Q: What does PBEsol give for the (001) surface of AuCu2 in I41/amd (17.2 Å film)?
A: The E<sub>vac</sub> − E<sub>F</sub> is 4.96 eV.

Task: estimate the PBEsol result for TiFe2Al5 in I4/mmm (remark: doubtful: it relaxed to a cell whose proportions differ from the given one's by over 8%).
Answer: E<sub>form</sub> -0.37 eV per atom

Q: What does r2SCAN give for BaW<sub>4</sub>O<sub>12</sub> in Im-3m?
A: The electronic density of states near the Fermi level (within about 0.4 eV) is 0.164 states/eV per atom.

Task: estimate the HSE06 result for BaSrAu<sub>4</sub> in P6/mmm (remark: doubtful: it includes the strain energy of another functional's geometry).
Answer: E<sub>form</sub> -0.71 eV per atom

Q: What does HSE06 give for Al<sub>3</sub>GaN<sub>4</sub> in I-42m?
A: The calculated electronic band gap is 4.63 eV.
When Al0.75Ga0.25N (alloy, wurtzite, P63mc) is measured, the band gap is 5.25 eV (film, 300 K, deep-UV photoluminescence).

Task: estimate the r2SCAN result for Ni-site Zn (ZnNi) in WNiAl<sub>2</sub> in Fm-3m (1 in 8).
Answer: electronic density of states near the Fermi level (within about 0.4 eV) 0.691 states/eV per atom

Q: What does PET-OMat-S+D3(BJ) (machine-learned potential) give for a (11-20)-oriented surface of Al<sub>2</sub>AsSb in P3m1 (8.3 Å film)?
A: The γ<sub>surf</sub> is 0.70 J m⁻².

Q: What does HSE06 give for the (100) surface of RbMgMnCl6 in C2 (13.0 Å film)?
A: The ionization potential (IP) is 7.98 eV.

Q: What does LDA give for In substituting for Pb (site 1 of 2) in Pb3SnO6 in R-3 (8.33% In) (remark: doubtful: the moment doesn't fit the electron count, so bands are partly filled on this k-mesh)?
A: The cell spin magnetic moment is 0.589 μB and the largest atomic spin magnetic moment is 0.021 μB.

Q: What does HSE06 give for a (11-20)-oriented surface of La<sub>2</sub>Zr<sub>3</sub>Zn<sub>2</sub> in R3m (7.6 Å film) (remark: doubtful: it includes the strain energy of another functional's geometry)?
A: The γ<sub>surf</sub> is 1.23 J m⁻².

Task: estimate the HSE06 result for NbTi<sub>2</sub>Te<sub>6</sub> in C2/m.
Answer: calculated electronic band gap 0.00 eV

Task: estimate the PET-OMAD-S (machine-learned potential) result for a neutral Ti-on-Al antisite in Ti2Pt2Cu2InAl in P-4m2 (32-atom cell, from the pure elements).
Answer: energy of formation 1.05 eV